DFT results

r2SCAN+rVV10 gives Ni₂VPO₇ (space group Cm, no. 8) a max. atomic spin moment m_s of 1.682 μ_B. DFT-LDA gives a two-dimensional (2D) nanosheet of Ca₂MnI₆ a max. atomic spin moment m_s of 4.759 μ_B. PBEsol+SOC predicts that Mg₂MnI₆ (space group P3̄1m, no. 162) has a max. atomic spin moment m_s of 4.343 μ_B and a maximum magnitude of the site-projected orbital moment of 0.026 μ_B. Experimentally, Mn3WO6 (Ni3TeO6-type, R3) has an ordered moment of 4.4 μB (for Mn, 5 K, neutron powder diffraction). PBEsol+SOC predicts that Mn₃WO₆ (space group R3̄, no. 148) (remark: not the ground state) has a max. atomic spin moment m_s of 4.389 μ_B and a maximum magnitude of the site-projected orbital moment of 0.036 μ_B. r2SCAN+rVV10 gives the (101) surface of iron indium selenide (FeIn₂Se₄) (space group I4̄2m, no. 121) (film 15.4 angstroms in thickness) a max. atomic spin moment m_s of 3.435 μ_B. HSE12s gives MoGeO₄ (space group I4₁md, no. 109) (remark: doubtful: differences from other cells or methods may come from unequal k-meshes, smearings or other settings) a max. atomic spin moment m_s of 1.298 μ_B. r²SCAN predicts that MnB₂GeO₆ (space group R3̄, no. 148) has a max. atomic spin moment m_s of 4.469 μ_B. HSE gives a two-dimensional (2D) nanosheet of MnPt₃O₈ (space group R3̄m, no. 166) (1 ML) (remark: not the ground state) a max. atomic spin moment m_s of 2.917 μ_B. HSE12 predicts that KFeAgF6 (space group C2) has a max. atomic spin moment m_s of 4.375 μ_B. HISS predicts that Na₂SrCoO₄ (space group I4̄, no. 82) has a max. atomic spin moment m_s of 2.337 μ_B. PBEsol+U predicts that Mg₂NiO₃ (space group P3̄m1, no. 164) has a max. atomic spin moment m_s of 1.769 μ_B. GGA-PBEsol gives the (101) surface of CsCuF₃ (space group P4/mbm, no. 127) (film 10.0 angstroms in thickness) a max. atomic spin moment m_s of 0.592 μ_B.